formula & symmetry & system & functional & remark & result & experimental value \\
\hline
ordered Ta$_{0.5}$Nb$_{0.5}$P & P3m1 & - & GGA-PBE & - & density 7.123 g/cm³; mean distance to the nearest neighbour 2.418 Å; lattice constant a 3.426 Å; lattice constant c 23.10 Å; mean distance from the P site to its 4 nearest neighbours 2.436 Å & - \\
CdCuCl4 & I-4 & - & GGA-PBEsol & - & density 3.255 g/cm³; mean distance to the nearest neighbour 2.282 Å; lattice constant a 6.604 Å; lattice constant c 7.433 Å; mean distance from the Cu site to its 4 nearest neighbours 2.242 Å & - \\
CuS & P4$_2$/mmc & - & GGA-PBE & - & density 4.319 g/cm³; mean distance to the nearest neighbour 2.305 Å; lattice constant a 3.499 Å; lattice constant c 6.003 Å; mean distance from the S site to its 4 nearest neighbours 2.305 Å & CuS (covellite, P63/mmc): density 4.7 g/cm³ (specific gravity) \\
Cu & Fm$\bar{3}$m & - & GGA-PBE & doubtful & density 8.805 g/cm³ & density 8960 kg/m³ (at STP) \\
GeSiS$_2$Se$_2$ & P1 & P1 chemical order, 58% hetero-pairs & LDA & - & density 3.874 g/cm³; mean distance to the nearest neighbour 2.194 Å; lattice constant a 5.961 Å; lattice constant b 6.038 Å; lattice constant c 7.785 Å & - \\
Nb$_2$CN & Imma & - & r²SCAN & - & density 7.963 g/cm³; mean distance to the nearest neighbour 2.187 Å; lattice constant a 6.305 Å; lattice constant b 8.912 Å; lattice constant c 6.289 Å & - \\
rutile SnO$_2$ & - & - & GGA-PBE & - & density 6.627 g/cm³; mean distance to the nearest neighbour 2.090 Å; lattice constant a 4.829 Å; lattice constant c 3.239 Å; mean distance from the Sn site to its 6 nearest neighbours 2.091 Å & density 6.95 g/cm³ (cassiterite, single crystal), a = 4.737, c = 3.186 Å (rutile, low temperature) \\
Hf$_3$GeO$_8$ & C2/m & - & GGA-PBE & - & density 8.524 g/cm³; mean distance to the nearest neighbour 1.996 Å; lattice constant a 9.481 Å; lattice constant b 6.326 Å; lattice constant c 4.782 Å; β of the conventional cell 90.22 ° & - \\
ReTiS$_2$Se$_2$ & P3m1 & - & rev-vdW-DF2 & - & density 6.454 g/cm³; mean distance to the nearest neighbour 2.452 Å; lattice constant a 3.376 Å; lattice constant c 11.89 Å; mean distance from the Re site to its 6 nearest neighbours 2.482 Å & - \\
CrFePd$_2$P$_2$ & P$\bar{6}$2m & - & GGA-PBE & - & density 7.674 g/cm³; mean distance to the nearest neighbour 2.392 Å; lattice constant a 6.322 Å; lattice constant c 7.177 Å; mean distance from the Pd site to its 12 nearest neighbours 2.706 Å & - \\
ZrOTe & I$\bar{4}$m2 & - & GGA-PBEsol & - & density 6.033 g/cm³; mean distance to the nearest neighbour 2.369 Å; lattice constant a 5.309 Å; lattice constant c 9.174 Å; mean distance from the Te site to its 3 nearest neighbours 2.733 Å & - \\
K$_2$TaNbO$_6$ & C2 & - & r²SCAN & - & density 4.696 g/cm³; mean distance to the nearest neighbour 2.101 Å; lattice constant a 5.278 Å; lattice constant b 9.685 Å; lattice constant c 6.302 Å; β of the conventional cell 100.3 ° & - \\
SnCdO$_2$ & P4mm & - & rVV10 & - & density 6.091 g/cm³; mean distance to the nearest neighbour 2.245 Å; lattice constant a 4.030 Å; lattice constant c 4.417 Å; mean distance from the Cd site to its 4 nearest neighbours 2.244 Å & - \\
GeHfO$_2$S & P4/mmm & - & r²SCAN & - & density 6.304 g/cm³; mean distance to the nearest neighbour 2.284 Å; lattice constant a 3.999 Å; lattice constant c 5.193 Å; mean distance from the Ge site to its 12 nearest neighbours 3.127 Å & - \\
KLaCrO$_3$ & Imm2 & - & GGA-PBEsol & not the ground state & density 5.331 g/cm³; mean distance to the nearest neighbour 2.095 Å; lattice constant a 3.640 Å; lattice constant b 3.816 Å; lattice constant c 12.47 Å; mean distance from the La site to its 7 nearest neighbours 2.567 Å & - \\
Lu2TiAlO6 & I4/m, tetragonal & - & GGA-PBEsol & - & density 8.252 g/cm³; mean distance to the nearest neighbour 1.966 Å; lattice constant a 5.248 Å; lattice constant c 7.610 Å; mean distance from the Ti site to its 6 nearest neighbours 1.977 Å & - \\
YSb$_3$Te$_6$ & R3m & - & PBE+D3(BJ) & - & density 6.367 g/cm³; mean distance to the nearest neighbour 3.018 Å; lattice constant a 4.272 Å; lattice constant c 60.39 Å; mean distance from the Y site to its 6 nearest neighbours 3.060 Å & - \\
PtCo$_5$Pd$_2$ & P3m1 & - & LDA & - & density 12.25 g/cm³; mean distance to the nearest neighbour 2.458 Å; lattice constant a 2.584 Å; lattice constant c 16.48 Å; mean distance from the Pt site to its 12 nearest neighbours 2.649 Å & - \\
AgGaS2 & P-6m2 & - & r2SCAN+D3(BJ) & - & density 4.401 g/cm³; mean distance to the nearest neighbour 2.349 Å; lattice constant a 3.769 Å; lattice constant c 14.83 Å; mean distance from the Ag site to its 4 nearest neighbours 2.451 Å & AgGaS2 (chalcopyrite, I-42d): density 4.72 g/cm³ (X-ray) \\
rock-salt PbTe & Fm-3m & +1% biaxial strain in the (001) plane & GGA-PBEsol & - & density 8.154 g/cm³; mean distance to the nearest neighbour 3.219 Å; shortest distance from Te to its first shell of neighbours 3.219 Å; longest distance from Te to its first shell of neighbours 3.254 Å; strain normal to the (001) plane -0.074 % & unstrained PbTe (Fm-3m): density 8.16 g/cm³ (given as specific gravity) \\
Ta$_2$Se$_5$ & Cmmm & - & GGA-PBE & - & density 6.236 g/cm³; mean distance to the nearest neighbour 2.517 Å; lattice constant a 5.165 Å; lattice constant b 15.58 Å; lattice constant c 5.006 Å; mean distance from the Se site to its first shell of neighbours 2.555 Å & - \\
gamma-Ge$_3$N$_4$ & - & +1.5% axial strain in the [001] direction & GGA-PBEsol & - & density 6.445 g/cm³; mean distance to the nearest neighbour 1.932 Å; shortest distance from N to its first shell of neighbours 1.909 Å; longest distance from N to its first shell of neighbours 2.016 Å; mean transverse strain -0.439 % & unstrained Ge3N4 (γ, spinel, Fd-3m): density 6.57 g/cm³ \\
Ba2BiNbO6 & Pmm2 & - & rVV10 & - & density 6.206 g/cm³; mean distance to the nearest neighbour 2.149 Å; lattice constant a 4.130 Å; lattice constant b 8.047 Å; lattice constant c 5.416 Å; mean distance from the Ba site to its 6 nearest neighbours 2.831 Å & - \\
CuAl & Pm-3m & - & LDA & - & density 6.001 g/cm³; mean distance to the nearest neighbour 2.534 Å; lattice constant a 2.926 Å; mean distance from the Cu site to its 8 nearest neighbours 2.534 Å & CuAl (η, C2/m): density 5.31 g/cm³ \\
ordered W$_{0.5}$Mo$_{0.5}$S$_2$ & P$\bar{6}$m2 & - & PBE+D3(BJ) & - & density 6.513 g/cm³; mean distance to the nearest neighbour 2.403 Å; lattice constant a 3.151 Å; lattice constant c 12.10 Å; mean distance from the Mo site to its 6 nearest neighbours 2.399 Å & - \\
MnCrTi2O6 & R3 & - & GGA-PBEsol & - & density 4.887 g/cm³; mean distance to the nearest neighbour 1.942 Å; lattice constant a 5.033 Å; lattice constant c 13.88 Å; mean distance from the Cr site to its 6 nearest neighbours 1.988 Å & - \\
B1 NaCl & - & - & GGA-PBEsol & - & density 2.206 g/cm³; mean distance to the nearest neighbour 2.802 Å; lattice constant a 5.603 Å; mean distance from the Cl site to its 6 nearest neighbours 2.802 Å & density 2.165 g/cm³ (printed as relative density), a = 5.64 Å (298 K) \\
SbB$_2$N$_3$ & P6$_3$/mmc & - & rev-vdW-DF2 & - & density 4.072 g/cm³; mean distance to the nearest neighbour 1.892 Å; lattice constant a 2.634 Å; lattice constant c 25.16 Å; mean distance from the Sb site to its 6 nearest neighbours 2.634 Å & - \\
TiNbCGe & R3m & - & GGA-PBEsol & - & density 6.831 g/cm³; mean distance to the nearest neighbour 2.284 Å; lattice constant a 3.084 Å; lattice constant c 19.96 Å; mean distance from the Ge site to its 12 nearest neighbours 2.939 Å & - \\
KCdLuH6 & P3m1 & - & GGA-PBEsol & - & density 5.783 g/cm³; mean distance to the nearest neighbour 2.043 Å; lattice constant a 5.321 Å; lattice constant c 3.894 Å; mean distance from the Cd site to its 6 nearest neighbours 1.985 Å & - \\
AuCuIn2 & P-3m1 & - & GGA-PBE & - & density 9.544 g/cm³; mean distance to the nearest neighbour 2.707 Å; lattice constant a 4.311 Å; lattice constant c 5.299 Å; mean distance from the In site to its 6 nearest neighbours 2.821 Å & - \\
ordered HgS$_{0.5}$Se$_{0.5}$ & P4/mmm & - & rVV10 & - & density 8.922 g/cm³; mean distance to the nearest neighbour 2.876 Å; lattice constant a 4.067 Å; lattice constant c 5.764 Å; shortest distance from Hg to another atom 2.876 Å & - \\